1. defect chalcopyrite CdIn2Se4 [I-4]: PBEsol density 5.533 g/cm³, mean distance to the nearest neighbour 2.610 Å, lattice constant a 5.848 Å, lattice constant c 11.55 Å, mean distance from In to its 4 nearest neighbours 2.606 Å [experiment: density 5.54 g/cm³ (β), a = 5.81, c = 11.62 Å (β)]
2. Hf2N4NbZr [No. 119]: r²SCAN formation energy -1.71 eV/atom
3. ordered Hf0.75Zr0.25N [No. 221]: PET-OMat-S (machine-learned potential) shear modulus (Hill average) 133.8 GPa, Young's modulus (Hill average) 340.9 GPa, elastic constant C11 513.3 GPa, elastic constant C12 120.9 GPa, elastic constant C44 103.1 GPa, Poisson's ratio (Hill average) 0.274
4. HfN3Zr2 [No. 164]: r²SCAN lowest optical phonon at the zone centre (negative if imaginary) 119.5 cm⁻¹
5. half-Heusler MgPdSb [F-43m]: PET-OMAD-S (machine-learned potential) volume 20.5 Å³/atom
6. Sc2GaN3 [I4/mmm]: TPSS electron effective mass 0.25 m_e
7. As2CaZn2 [No. 164], under 6 GPa: PBEsol electron effective mass 0.29 m_e
8. O3-NaO2Rh, (0001) plane strained biaxially by +3%, remaining dimensions unchanged: PBE computed band gap 0.96 eV [experiment: unstrained NaO2Rh (R-3m): band gap 1.8 eV (298 K, UV-vis diffuse reflectance)]